Co₂₂TlC₆ (space group Fm-3m)
functional: PBE
a: 10.43 Å

Ge₆SiC₅ (space group Cm), at a pressure of 12 GPa
functional: r2SCAN
a: 11.51 Å
lattice parameter b: 3.008 Å
c: 9.412 Å
crystallographic density D_x: 5.873 g cm⁻³
mean nearest-neighbor separation: 1.868 Å
min. C–1NN distance: 1.485 Å

rubidium bromide (space group Pm-3m)
functional: LDA
a: 3.967 Å
crystallographic density D_x: 4.398 g cm⁻³
mean nearest-neighbor separation: 3.436 Å
min. Rb–1NN distance: 3.436 Å
first-shell Rb bond distance (max.): 3.436 Å
lab value: RbBr (cubic, Fm-3m): density 3.35 g/cm³ (298 K)

PbSnSeTe (space group R3m), -2.4% biaxial strain in the (0001) plane
functional: PBEsol
a: 4.275 Å
c: 22.00 Å
crystallographic density D_x: 7.616 g cm⁻³
mean nearest-neighbor separation: 3.022 Å
min. Pb–1NN distance: 3.068 Å
first-shell Pb bond distance (max.): 3.165 Å

hydrogen (space group P6₃/mmc)
functional: rev-vdW-DF2
remark: doubtful
a: 3.361 Å
c: 5.069 Å

LaBiFe2O6 (space group R3), spins ferromagnetic
functional: r2SCAN
a: 5.604 Å
c: 13.69 Å
crystallographic density D_x: 7.430 g cm⁻³
mean nearest-neighbor separation: 2.049 Å

ordered Sn₀.₇₅Si₀.₂₅ (space group P-4m2)
functional: r2SCAN
a: 4.438 Å
c: 6.314 Å
crystallographic density D_x: 5.130 g cm⁻³
mean nearest-neighbor separation: 2.687 Å
min. Si–1NN distance: 2.649 Å
first-shell Si bond distance (max.): 2.649 Å

titanium(IV) sulfide (space group P-3m1), biaxial ε_∥ = -1.2%, (0001) plane
functional: PBE+D3(BJ)
a: 3.315 Å
c: 5.542 Å
crystallographic density D_x: 3.525 g cm⁻³
mean nearest-neighbor separation: 2.399 Å
min. S–1NN distance: 2.399 Å
first-shell S bond distance (max.): 2.399 Å
lab value: unstrained TiS2 (P-3m1): density 3.22 g/cm³ (293 K); unstrained TiS2 (hexagonal, P-3m1): a = 3.408, c = 5.7 Å

Lu5Cr2In2Al2 (space group Pbam)
functional: PBE
a: 7.864 Å
lattice parameter b: 18.05 Å
c: 3.467 Å

Ti₅Al₂C₃ (space group R-3m), biaxial ε_∥ = +1.5%, (0001) plane
functional: r2SCAN
a: 3.113 Å
c: 48.18 Å
crystallographic density D_x: 4.058 g cm⁻³
mean nearest-neighbor separation: 2.272 Å
min. Ti–1NN distance: 2.088 Å
first-shell Ti bond distance (max.): 2.212 Å
lab value: unstrained Ti5Al2C3 (R-3m): a = 3.064, c = 48.23 Å (powder, X-ray diffraction)

Ba₂LaTaO₆ (space group R-3)
functional: PBE
a: 6.199 Å
c: 14.94 Å
crystallographic density D_x: 6.917 g cm⁻³
mean nearest-neighbor separation: 2.205 Å

K₃Cl₂I (space group P-6m2)
functional: LDA
a: 4.324 Å
c: 11.80 Å
crystallographic density D_x: 2.739 g cm⁻³
mean nearest-neighbor separation: 3.131 Å

Mo₂NbN₃ (space group P-6), +1.5% strain applied along the [0001] axis
functional: r2SCAN
a: 5.124 Å
c: 2.934 Å
crystallographic density D_x: 8.135 g cm⁻³
mean nearest-neighbor separation: 2.035 Å
min. N–1NN distance: 1.970 Å
first-shell N bond distance (max.): 2.171 Å

Lu4Ti3O12 (space group R-3)
functional: r2SCAN
a: 5.381 Å
c: 25.31 Å
crystallographic density D_x: 8.127 g cm⁻³
mean nearest-neighbor separation: 1.994 Å
min. O–1NN distance: 1.924 Å
first-shell O bond distance (max.): 2.202 Å

In₃Al₂As₂Sb₃ (space group Imm2), biaxial ε_∥ = -2.25%, (001) plane
functional: PBE
a: 4.343 Å
lattice parameter b: 4.346 Å
c: 32.03 Å
crystallographic density D_x: 5.019 g cm⁻³
mean nearest-neighbor separation: 2.660 Å
min. As–1NN distance: 2.536 Å

PdNi₃SiGe₃ (space group Pm), +1.2% strain applied along the [100] axis
functional: LDA
a: 5.394 Å
lattice parameter b: 3.393 Å
c: 5.794 Å
crystallographic density D_x: 8.277 g cm⁻³
mean nearest-neighbor separation: 2.331 Å
min. Ni–1NN distance: 2.273 Å

Y₂GeSiO₇ (space group Cm), -0.5% strain applied along the [001] axis
functional: PBE
a: 6.989 Å
lattice parameter b: 9.171 Å
c: 4.869 Å
crystallographic density D_x: 4.252 g cm⁻³
mean nearest-neighbor separation: 1.795 Å
min. Si–1NN distance: 1.645 Å

SrAl₂ZrO₆ (space group R32), at a pressure of 16 GPa
functional: PBEsol
a: 5.160 Å
c: 12.38 Å
crystallographic density D_x: 5.739 g cm⁻³
mean nearest-neighbor separation: 1.916 Å
min. Al–1NN distance: 1.822 Å
first-shell Al bond distance (max.): 1.898 Å

ZrPtS₄ (space group P2/m), biaxial ε_∥ = -1%, (100) plane
functional: PBE+D3(BJ)
a: 5.654 Å
lattice parameter b: 3.573 Å
c: 5.771 Å
crystallographic density D_x: 5.913 g cm⁻³
mean nearest-neighbor separation: 2.447 Å
min. S–1NN distance: 2.418 Å

ordered Ga₁.₅Al₀.₅O₃ (space group R3)
functional: PBE
a: 5.001 Å
c: 13.51 Å
crystallographic density D_x: 5.656 g cm⁻³
mean nearest-neighbor separation: 1.927 Å
min. Al–1NN distance: 1.897 Å
first-shell Al bond distance (max.): 1.986 Å

SnSi₄C₂Ge₃ (space group Cm), -1% strain applied along the [001] axis
functional: PBE
a: 12.37 Å
lattice parameter b: 3.592 Å
c: 8.883 Å
crystallographic density D_x: 4.537 g cm⁻³
mean nearest-neighbor separation: 2.098 Å
min. Sn–1NN distance: 2.247 Å

ZrSnSe₄ (space group P-4m2)
functional: PBEsol
a: 4.582 Å
c: 7.006 Å
crystallographic density D_x: 5.936 g cm⁻³
mean nearest-neighbor separation: 2.661 Å

Ni8GeSi7 (space group Cm)
functional: r2SCAN
a: 11.20 Å
lattice parameter b: 6.665 Å
c: 5.174 Å
crystallographic density D_x: 6.352 g cm⁻³
mean nearest-neighbor separation: 2.272 Å
cell angle beta (conventional cell): 90.06 degrees

In₂GaAs₃ (space group I-4m2), biaxial ε_∥ = +1.5%, (001) plane
functional: PBEsol
a: 4.267 Å
c: 17.59 Å
crystallographic density D_x: 5.435 g cm⁻³
mean nearest-neighbor separation: 2.568 Å
min. As–1NN distance: 2.508 Å
first-shell As bond distance (max.): 2.634 Å